When BrCsGeI2 (Pmmm) is calculated with HSE06@PBE, the calculated bandgap energy is 2.27 eV.

We ran DFT (LDA) on hexagonal diamond Si (P63/mmc) and found that its calculated bandgap energy is 0.28 eV. Experimentally, it has a band gap of 1.2 eV (4-layer polytype, optical transmission).

We ran HSE06@PBE on a freestanding sheet of MoSe2 and found that its calculated bandgap energy is 1.92 eV.

When AsCuHg (P4/nmm) (pressure: 1.5 GPa) is calculated with r2SCAN+SOC, the calculated bandgap energy is 0.00 eV.

We ran rSCAN on Al3N4Y (Pm-3m) and found that its calculated bandgap energy is 2.08 eV.

We ran DFT (PBE) on In2TeS (Fmmm) and found that its calculated bandgap energy is 0.00 eV.

When GeO2Pd (R-3m) is calculated with DFT (r2SCAN), the calculated bandgap energy is 0.00 eV.

When GaInSe2 (P-3m1) is calculated with HSEsol, the calculated bandgap energy is 1.12 eV.

When As2BaHg2 (I4/mmm) is calculated with DFT (PBEsol), the calculated bandgap energy is 0.00 eV.

When NiCo2Al2 (P3m1) is calculated with DFT (LDA), the calculated bandgap energy is 0.00 eV.

We ran GW (G0W0@PBE) on γ-BrCu (F-43m) and found that its calculated bandgap energy is 1.08 eV. Experimentally, it has a band gap of 3.1 eV (zincblende, low-temperature data where available).

We ran HSE03 on CdI2-type I2Mg (biaxially strained by +0.8% in the (0001) plane) and found that its calculated bandgap energy is 4.17 eV.

We ran DFT (LDA) on a sheet of Ta2SiS2 and found that its calculated bandgap energy is 0.00 eV.

We ran r2SCAN+D3(BJ)-ATM on BaHfO6SrZr (P4/nmm) and found that its calculated bandgap energy is 3.96 eV.

We ran GW (G0W0@PBE) on InN2Sc (P4/mmm) (sheared by +3.38% between the [100] and [001] axes) and found that its calculated bandgap energy is 1.08 eV.

We ran r2SCAN+D4 on Mg2ZnO3 (P-3m1) (-0.8% uniaxial strain along [0001]) and found that its calculated bandgap energy is 4.01 eV.